{"compound": "PdUAs", "space_group": "C2/m", "system": "pH: 7", "method": "a Pourbaix diagram (r2SCAN, with tabulated energies of ions and oxides)", "aqueous decomposition free energy ΔG_pbx at 0 V and pH 7 [eV/atom]": 1.26, "dissolved plus gaseous atom fraction on an O- and H-free basis (pH = 7, E = 0 V) [%]": 0.0, "volume of O-bearing solid corrosion products normalized to the volume of material consumed (pH 7, 0 V)": 0.7}